Within MPB, on r2SCAN with the gap of HSE06, AlS<sub>3</sub>Si (space group Cmc2<sub>1</sub>, no. 36) is found to have a shortest wavelength with anomalous dispersion in a waveguide of 607 nm.
Mg<sub>3</sub>N<sub>16</sub>Zr<sub>12</sub> (space group R-3m, no. 166) was studied in r2SCAN meta-GGA, where its optical transmission window width above the lowest-energy plasmon equals 0.16 eV, its width of the photon-energy interval showing hyperbolic behaviour equals 0.38 eV, its CIE 1976 a,b chroma equals 4, its CIELAB L* equals 57, its CIELAB a* equals 4 and its CIE b* equals -2.
PbMoO<sub>4</sub> (lead molybdate) (space group P2<sub>1</sub>/c, no. 14) was studied in r2SCAN+U, where its shear modulus equals 24 GPa and its elastic modulus equals 60 GPa. Experiment gives PbMoO4 (I41/a) a shear modulus of 24 GPa and a Young's modulus of 66 GPa.
B-type thulium oxide was studied in Boltzmann equation in r2SCAN, where its wave-like tunneling fraction of the lattice thermal conductivity at 300 K from the Boltzmann transport equation with r2SCAN equals 9.41 %, its κ<sub>ph</sub> anisotropy ratio (max/min, 300 K, r2SCAN-BTE) equals 1.38, its lowest directional κ<sub>L</sub> at 300 K (r2SCAN) equals 4.30 W/(m·K), its mean relative phonon linewidth at 300 K (BTE, r2SCAN) equals 3.10 % and its mean κ<sub>lat</sub> at T = 300 K obtained by solving the phonon Boltzmann equation with r2SCAN force constants equals 4.91 W/(m·K). As measured, Tm2O3 (Ia-3) has a thermal conductivity of 9.64 W/(m K) (300 K).
Within r2SCAN meta-GGA, B<sub>6</sub>Ir<sub>2</sub>La<sub>5</sub> (space group R-3m, no. 166) is found to have a theoretical density of 8.08 g/cc, an energy above the convex hull of competing phases of 100 meV atom⁻¹, an atomisation energy per atom of 6.03 eV atom⁻¹ and a DOS at the Fermi level of 0.40 per eV per atom.
Al<sub>2</sub>O<sub>6</sub>Se (space group P4<sub>2</sub>/mnm, no. 136) was studied in r2SCAN meta-GGA, where its shear modulus equals 157 GPa and its elastic modulus equals 384 GPa.
Within r2SCAN meta-GGA, BaP<sub>2</sub>Zn<sub>2</sub> (space group P-3m1, no. 164) is found to have a formation energy of -0.80 eV atom⁻¹.
Within r2SCAN meta-GGA, GaAlP2 (space group I-42d) (temperature: 300, grain: 20) is found to have a κ<sub>L</sub> along the highest-κ direction at 300 K (r2SCAN, BTE) of 46.58 W/(m·K), an isotopically pure average lattice thermal conductivity at 300 K (r2SCAN, BTE) of 46.54 W/(m·K), a r2SCAN BTE 4ph share of heat-carrying phonon scattering at T = 300 K of 5.7 %, a Λ<sub>50</sub> at 300 K (phonon BTE, r2SCAN) of 835.6 nm, an aa component of the lattice thermal conductivity tensor at 300 K (BTE with r2SCAN force constants) of 45.19 W/(m·K) and a b-axis κ<sub>l</sub> at T = 300 K obtained by solving the BTE with the r²SCAN functional of 45.19 W/(m·K).
Within r2SCAN meta-GGA, AlO(OH) (aluminum oxyhydroxide) (space group P2<sub>1</sub>/m, no. 11) is found to have a magnetization M of 0.00 μB per atom.
Within r2SCAN with the gap of HSE06, with independent particles, Ba<sub>2</sub>BiO<sub>12</sub>Ti<sub>4</sub>Tl (space group Amm2, no. 38) is found to have a maximum refractive index over all polarization directions at a wavelength of 532 nm of 2.36.
GeNbRh (space group Pnma, no. 62) was studied in Boltzmann equation in r2SCAN+rVV10 (remark: without scattering by electrons; metallic, and in good metals electrons carry most of the heat; the lattice part leaves out scattering by electrons, so may be too high), where its κ<sub>ph</sub> anisotropy ratio (max/min, 300 K, r2SCAN-BTE) equals 1.15, its minimum principal component of κ<sub>ph</sub>(300 K) from the BTE at the r²SCAN level equals 9.15 W/(m·K), its mean κ<sub>lat</sub> at T = 300 K obtained by solving the phonon Boltzmann equation with r2SCAN force constants equals 10.07 W/(m·K) and its mean phonon thermal conductivity κ<sub>ph</sub> at 300 K and 20 nm grain size calculated using r2SCAN with van der Waals corrections equals 3.1 W/(m·K).
Within r2SCAN+rVV10, a (10-14) slab of CdMgS<sub>2</sub> (space group R3m, no. 160) is found to have a γ<sub>surf</sub> of 0.78 J m⁻².
A (110) slab of O<sub>6</sub>PbSn<sub>2</sub> (space group Pbcn, no. 60) was studied in r2SCAN meta-GGA, where its γ<sub>surf</sub> equals 1.32 J m⁻².
As<sub>2</sub>InRbZn (space group Pnma, no. 62) was studied in an optimally tuned hybrid with spin-orbit coupling, where its calculated E<sub>g</sub> equals 0.82 eV.
A (102) slab of AlLiSb<sub>2</sub>Sr (space group P2/m, no. 10) was studied in r2SCAN meta-GGA, where its γ<sub>surf</sub> equals 0.40 J m⁻².
Be<sub>2</sub>PoTe (space group R3m, no. 160) was studied in r2SCAN+rVV10, where its volume per atom equals 23.7 Å³ per atom.
Within r2SCAN meta-GGA, a (10-17) slab of AgO<sub>2</sub>Sc (space group R-3m, no. 166) is found to have a γ<sub>surf</sub> of 0.59 J m⁻².
Within r2SCAN+rVV10, Rh5Ga5Sb (space group P3m1) is found to have a volume per atom of 14.9 Å³ per atom.
chalcopyrite copper gallium sulfide was studied in r2SCAN meta-GGA, where its shear modulus equals 39 GPa and its elastic modulus equals 103 GPa.
O<sub>4</sub>Sc<sub>7</sub>Y (space group R3m, no. 160) was studied in DFT (PBEsol), where its volume per atom equals 15.7 Å³ per atom.
Br<sub>8</sub>Rb<sub>2</sub>Sn<sub>4</sub>Te (space group I4/m, no. 87) was studied in HSEsol, where its formation energy equals -1.00 eV atom⁻¹.
Within HSE06 hybrid DFT, ZnO2 (space group Pa-3) is found to have an assured HSE06 electron DOS effective mass of 9.66 m_e, a min[E<sub>CB2</sub>(k) − E<sub>CB1</sub>(k)] for k near the CBM (HSE06, up to 5 eV) of 0.50 eV and a limited conduction-band DOS effective mass from HSE06 of 9.66 m_e.
Within r2SCAN meta-GGA, the (116) surface of Ta8MoGa2Sn (space group P42/mmc) is found to have a γ<sub>surf</sub> of 2.20 J m⁻².
Within r2SCAN+U, O<sub>4</sub>Ti<sub>3</sub> (space group C2/m, no. 12) is found to have a largest site-resolved magnetic moment of 0.92 μ_B, a spontaneous magnetization of 0.00 T and a magnetic energy difference ΔE = E<sub>other</sub> − E<sub>FM</sub> (lowest-energy other order) of -104 meV per magnetic atom.